r2SCAN+rVV10 run on BiCl3 (bismuth chloride) in R3m finished: volume = 28.2 Å³ per atom; vs experiment: BiCl3 (Pna21): volume = 27.58 Å³/atom (diffraction)
r2SCAN+rVV10 run on Sm4InSe2 in Cmcm finished: density = 7.25 g/cm³, energy above competing phases = 18 meV/atom, states at Fermi level = 0.66 per eV per atom
GW (G₀W₀@r2SCAN) run on Ag2CdSiSeS3 in Cm finished: theoretical band gap = 1.99 eV
a fit to the RPA's screening (on r2SCAN's bands) run on ilmenite-type CuVO3 in R-3 finished: inverse range of the screening = 1.41 Å⁻¹
r2SCAN+rVV10 run on GaSbTe in Pnma finished: volume = 31.2 Å³ per atom
r2SCAN meta-GGA run on intermetallic Sm4Cd3 in I4/mmm (remark: 4f levels left out) finished: theoretical band gap = 0.00 eV
a learned potential, at 300 K with vibrations, on a structure that the potential relaxed and DFT didn't run on MgZnTi2O6 (magnesium zinc titanium oxide) in R3 finished: volume at 300 K with vibrations by a learned potential = 10.31 Å³ per atom
r2SCAN meta-GGA run on Ba3AlO5 (barium aluminum oxide) in I4/mcm finished: largest atomic moment = 0.43 μB, magnetisation = 0.08 T, size of the spin polarisation at Fermi level = 100 %, lead of parallel spins over the best other order = 16 meV per magnetic atom
r2SCAN meta-GGA run on Ni6SiB in P4/mmm finished: volume = 9.8 Å³ per atom
r2SCAN+rVV10 run on Ag2HgGeSe4 in P1 finished: volume = 25.3 Å³ per atom
r2SCAN meta-GGA run on Pd2HfGa in P63/mmc finished: density = 11.42 g/cm³, energy above competing phases = 16 meV/atom, cohesive energy = 5.13 eV/atom, states at Fermi level = 0.54 per eV per atom
r2SCAN meta-GGA run on TiSn2O6 (titanium tin oxide) in P42/mnm finished: magnetic moment = 0.00 μB per atom
r2SCAN meta-GGA run on intermetallic CeNi2Zn in P63/mmc finished: volume = 15.4 Å³ per atom; vs experiment: volume = 15.09 Å³/atom (293 K, diffraction)
r2SCAN meta-GGA run on ThPtP in P-6m2 finished: density = 12.40 g/cm³, energy above competing phases = -33 meV/atom, cohesive energy = 6.50 eV/atom, states at Fermi level = 0.68 per eV per atom
r2SCAN meta-GGA run on Mg4Rh3Ag in R-3m finished: volume = 15.3 Å³ per atom
PBEsol+DMFT at 600 K, paramagnetic run on Ba2CdRuO6 (barium cadmium ruthenium oxide) in Fm-3m finished: mass enhancement by DMFT = 2.12, electronic heat capacity coefficient γ by DMFT, per formula unit = 62.5 mJ/(mol K²), instantaneous local moment by DMFT = 2.083 μB, lasting local moment by DMFT = 1.41 μB, paramagnet's gap by DMFT = 0.0 eV
r2SCAN meta-GGA run on intermetallic ZrNbGa in P63/mmc finished: bulk modulus = 142 GPa
r2SCAN meta-GGA run on (013)-oriented intermetallic MnFeGa2 surface in Pmmm finished: surface energy = 1.35 J/m²
r2SCAN meta-GGA run on antiperovskite Rb3AuO in Pm-3m finished: magnetic moment = 0.00 μB per atom
r2SCAN meta-GGA run on intermetallic PdAg2 in P-3m1 finished: magnetic moment = 0.00 μB per atom
r2SCAN meta-GGA run on Cd2Sn2Sb3N in C2 finished: bulk modulus = 53 GPa
r2SCAN meta-GGA run on intermetallic Sc2ReOs3 in P63/mmc finished: magnetic moment = 0.00 μB per atom
derived from r2SCAN and from AFQMC on cohesion (with the RPA's size correction) run on calcite-type ScBO3 finished: cohesive energy per volume by AFQMC = 0.696 eV/Å³
r2SCAN meta-GGA run on intermetallic FePt6Zn in P4/mmm finished: volume = 14.7 Å³ per atom